Computed values

We ran r²SCAN on Lu$_{3}$InC (Cmcm, No. 63) and found that its largest atomic moment is 0.13 μB, its magnetisation is 0.10 T and its size of the spin polarisation at Fermi level is 3 %. We ran r²SCAN+U on SrFe$_{2}$O$_{5}$ (Pm, No. 6) (remark: the magnetic order is undecided) and found that its largest atomic moment is 3.42 μB, its magnetisation is 0.06 T, its size of the spin polarisation at Fermi level is 66 % and its lead of parallel spins over the best other order is -85 meV per magnetic atom. When BiMnF$_{6}$ (P$\bar{1}$, No. 2) is calculated with r²SCAN+U+rVV10 (remark: the magnetic order is undecided), the largest atomic moment is 3.32 μB, the magnetisation is 0.43 T and the lead of parallel spins over the best other order is 0.0 meV per magnetic atom. When NiV2O5 (P-1) is calculated with r²SCAN+U (remark: the magnetic order is undecided), the largest atomic moment is 1.67 μB, the magnetisation is 0.26 T and the lead of parallel spins over the best other order is -2 meV per magnetic atom. We ran HSE06 on Fe$_{3}$MoO$_{6}$ (Ia$\bar{3}$, No. 206) (remark: the magnetic order is undecided) and found that its largest atomic moment is 3.98 μB and its magnetisation is 0.22 T. When CrFeB$_{8}$ (P2$_{1}$/c, No. 14) is calculated with r²SCAN, the largest atomic moment is 0.82 μB, the magnetisation is 0.00 T, the size of the spin polarisation at Fermi level is 0.00 % and the lead of parallel spins over the best other order is -14 meV per magnetic atom. We ran r²SCAN on Y4Ge (P-3m1) (remark: the magnetic order is undecided) and found that its largest atomic moment is 0.29 μB, its magnetisation is 0.00 T, its size of the spin polarisation at Fermi level is 0.00 % and its lead of parallel spins over the best other order is -3 meV per magnetic atom. When MgTi$_{2}$V$_{2}$N$_{5}$ (C2/m, No. 12) is calculated with r²SCAN, the largest atomic moment is 1.30 μB, the magnetisation is 0.00 T, the size of the spin polarisation at Fermi level is 0.00 % and the lead of parallel spins over the best other order is -175 meV per magnetic atom. We ran r²SCAN on La$_{4}$Nb$_{6}$O$_{19}$ (I23, No. 197) (remark: the magnetic order is undecided) and found that its largest atomic moment is 0.13 μB and its magnetisation is 0.06 T. We ran r²SCAN+U on BaNiTiO$_{4}$ (P$\bar{1}$, No. 2) and found that its largest atomic moment is 1.65 μB, its magnetisation is 0.00 T and its lead of parallel spins over the best other order is -69 meV per magnetic atom. We ran r²SCAN on VO(OH) (Pmn21) and found that its largest atomic moment is 1.55 μB and its size of the spin polarisation at Fermi level is 100 %. We ran r²SCAN+rVV10 on BiRu3O9 (P3c1) and found that its largest atomic moment is 1.26 μB and its magnetisation is 0.00 T. When CoSn$_{2}$ (I4/mcm, No. 140) is calculated with r²SCAN, the largest atomic moment is 0.59 μB, the magnetisation is 0.00 T, the size of the spin polarisation at Fermi level is 0.00 % and the lead of parallel spins over the best other order is -18 meV per magnetic atom. When Co$_{3}$Rh$_{5}$ (Amm2, No. 38) is calculated with r²SCAN, the largest atomic moment is 2.23 μB, the magnetisation is 1.06 T, the size of the spin polarisation at Fermi level is 19 % and the lead of parallel spins over the best other order is 72 meV per magnetic atom. When Ba$_{3}$FeWN$_{5}$ (P$\bar{1}$, No. 2) is calculated with r²SCAN, the largest atomic moment is 1.79 μB, the magnetisation is 0.00 T and the lead of parallel spins over the best other order is -270 meV per magnetic atom. When CsFeO$_{2}$ (C2, No. 5) is calculated with r²SCAN+U, the largest atomic moment is 3.74 μB, the magnetisation is 0.00 T and the lead of parallel spins over the best other order is -205.6 meV per magnetic atom. In the lab, CsFeO2 (Pbca) shows an ordered moment of 3.9 μB (for Fe, neutron powder diffraction). We ran r²SCAN+U on LiFeGa$_{2}$Mo$_{2}$O$_{8}$ (Cm, No. 8) and found that its largest atomic moment is 3.74 μB, its magnetisation is 0.00 T and its lead of parallel spins over the best other order is -239.6 meV per magnetic atom. We ran r²SCAN+rVV10 on CuSc$_{2}$O$_{3}$(TeO$_{3}$) (Pc, No. 7) (remark: the magnetic order is undecided) and found that its largest atomic moment is 0.65 μB, its magnetisation is 0.00 T and its lead of parallel spins over the best other order is -2 meV per magnetic atom. When Ca2Mn2C3 (C2/m) is calculated with r²SCAN, the largest atomic moment is 1.30 μB, the magnetisation is 0.00 T, the size of the spin polarisation at Fermi level is 0.00 % and the lead of parallel spins over the best other order is -11 meV per magnetic atom. We ran r²SCAN+U on Bi6Fe4O15 (P1) and found that its largest atomic moment is 3.79 μB, its magnetisation is 0.00 T and its lead of parallel spins over the best other order is -106 meV per magnetic atom. We ran r²SCAN on Cu$_{3}$Zn$_{2}$O$_{5}$ (P$\bar{1}$, No. 2) and found that its largest atomic moment is 0.59 μB, its magnetisation is 0.00 T and its lead of parallel spins over the best other order is -42 meV per magnetic atom. When CoHfSnO$_{6}$ (P321, No. 150) is calculated with r²SCAN+U+rVV10, the largest atomic moment is 0.97 μB. We ran r²SCAN+U on In$_{2}$MoO$_{5}$ (P2$_{1}$/c, No. 14) and found that its largest atomic moment is 1.05 μB, its magnetisation is 0.00 T and its lead of parallel spins over the best other order is -194 meV per magnetic atom. When Ni$_{3}$Mo$_{8}$N$_{12}$ (R$\bar{3}$, No. 148) is calculated with r²SCAN (remark: the magnetic order is undecided), the largest atomic moment is 1.36 μB, the magnetisation is 0.09 T, the size of the spin polarisation at Fermi level is 48 % and the lead of parallel spins over the best other order is -92 meV per magnetic atom. When K$_{2}$BaFe$_{6}$O$_{11}$ (P4bm, No. 100) is calculated with r²SCAN+U, the largest atomic moment is 3.70 μB, the magnetisation is 0.00 T and the lead of parallel spins over the best other order is -292 meV per magnetic atom. We ran r²SCAN+rVV10 on Ti$_{2}$SeS$_{2}$ (P$\bar{1}$, No. 2) (remark: the magnetic order is undecided) and found that its largest atomic moment is 0.08 μB, its magnetisation is 0.00 T, its size of the spin polarisation at Fermi level is 7 % and its lead of parallel spins over the best other order is 0.0 meV per magnetic atom. We ran r²SCAN on BaAg$_{2}$MnO$_{6}$ (P2$_{1}$/m, No. 11) and found that its largest atomic moment is 2.40 μB, its magnetisation is 0.00 T and its lead of parallel spins over the best other order is -55 meV per magnetic atom. We ran r²SCAN on V$_{11}$Co$_{3}$ (P6/mmm, No. 191) (remark: the magnetic order is undecided) and found that its largest atomic moment is 0.48 μB, its magnetisation is 0.08 T and its size of the spin polarisation at Fermi level is 3 %. We ran r²SCAN+U+rVV10 on CuCrF$_{8}$ (Cmcm, No. 63) (remark: the magnetic order is undecided) and found that its largest atomic moment is 1.15 μB, its magnetisation is 0.09 T and its lead of parallel spins over the best other order is -70.7 meV per magnetic atom. We ran HSE06 on YRuO4 (P21/c) and found that its largest atomic moment is 1.49 μB, its magnetisation is 0.00 T and its lead of parallel spins over the best other order is -92 meV per magnetic atom. We ran r²SCAN+rVV10 on NiCuAuSe (Immm, No. 71) and found that its largest atomic moment is 0.61 μB, its magnetisation is 0.00 T, its size of the spin polarisation at Fermi level is 0.00 % and its lead of parallel spins over the best other order is -22 meV per magnetic atom. When Sr$_{3}$Co$_{2}$O$_{5}$Br$_{2}$ (C2, No. 5) is calculated with HSE06+D3, the largest atomic moment is 2.81 μB, the magnetisation is 0.00 T and the lead of parallel spins over the best other order is -150 meV per magnetic atom.